Task: estimate the LDA result for beta-LiAl (remark: without LO-TO splitting).
Answer: maximum zone-center phonon frequency (no LO-TO splitting) 398 cm-1

Task: estimate the LDA result for SnSiO4 in Cmmm (-1.6% biaxial strain in the (100) plane) (remark: without LO-TO splitting).
Answer: maximum zone-center phonon frequency (no LO-TO splitting) 883 cm-1

Task: estimate the r²SCAN result for ScGa₃C₃ in P6̄m2 (remark: without LO-TO splitting).
Answer: maximum zone-center phonon frequency (no LO-TO splitting) 609 cm-1

Task: estimate the LDA result for TiO₂ in P4₂/nmc (under 8 GPa) (remark: without LO-TO splitting).
Answer: maximum zone-center phonon frequency (no LO-TO splitting) 746 cm-1
Measurements on TiO2 (P42/mnm) at ambient pressure find a highest zone-centre phonon of 828 cm⁻¹ (300 K, polarised Raman).

Task: estimate the PBEsol result for YNiBi in F4̄3m (cell parameters taken from YPtBi) (remark: without LO-TO splitting).
Answer: maximum zone-center phonon frequency (no LO-TO splitting) 145 cm-1

Task: estimate the r²SCAN result for InGa2N3 in I-4m2 (remark: without LO-TO splitting).
Answer: maximum zone-center phonon frequency (no LO-TO splitting) 661 cm-1

Q: What does PBEsol give for HgCdSTe in P3m1 (remark: without LO-TO splitting)?
A: The maximum zone-center phonon frequency (no LO-TO splitting) is 240 cm-1.

Q: What does PBE give for L12 ScAl3 in Pm-3m (remark: without LO-TO splitting)?
A: The maximum zone-center phonon frequency (no LO-TO splitting) is 329 cm-1.

Task: estimate the PBE result for LiSbS₂ in R3̄m (remark: without LO-TO splitting).
Answer: maximum zone-center phonon frequency (no LO-TO splitting) 285 cm-1

Task: estimate the rigid-ion Morse (force field) result for Mg₂TiSiO₆ in R3 (uniaxial strain ∥ [0001]: +1%) (remark: without LO-TO splitting).
Answer: maximum zone-center phonon frequency (no LO-TO splitting) 850 cm-1

Task: estimate the PBE result for CsLiClBr in R3m (remark: without LO-TO splitting).
Answer: maximum zone-center phonon frequency (no LO-TO splitting) 234 cm-1

Q: What does PET-OMAD-S (machine-learned potential) give for MgPb2TeO6 in Fm-3m (+1.5% biaxial strain in the (001) plane) (remark: without LO-TO splitting)?
A: The maximum zone-center phonon frequency (no LO-TO splitting) is 738 cm-1.
In experiments on unstrained MgPb2TeO6 (Fm-3m), the highest zone-centre phonon is 761 cm⁻¹ (powder, Raman).

Task: estimate the PET-OMAD-S (machine-learned potential) result for GaAl₂PAs₂ in I4̄m2 (biaxially strained by +1% in the (001) plane) (remark: without LO-TO splitting).
Answer: maximum zone-center phonon frequency (no LO-TO splitting) 403 cm-1

Task: estimate the SevenNet-0 (machine-learned potential) result for Mn3Co2Al3 in P-6m2 (remark: without LO-TO splitting).
Answer: maximum zone-center phonon frequency (no LO-TO splitting) 352 cm-1

Task: estimate the r²SCAN result for TiCu in P6₃/mmc (remark: doubtful; without LO-TO splitting).
Answer: maximum zone-center phonon frequency (no LO-TO splitting) 321 cm-1

Task: estimate the CHGNet 0.3.0+D3(BJ) (machine-learned potential) result for Ruddlesden-Popper Ba₂SnO₄ (-3.6% biaxial (001) strain at constant perpendicular cell length) (remark: without LO-TO splitting).
Answer: maximum zone-center phonon frequency (no LO-TO splitting) 691 cm-1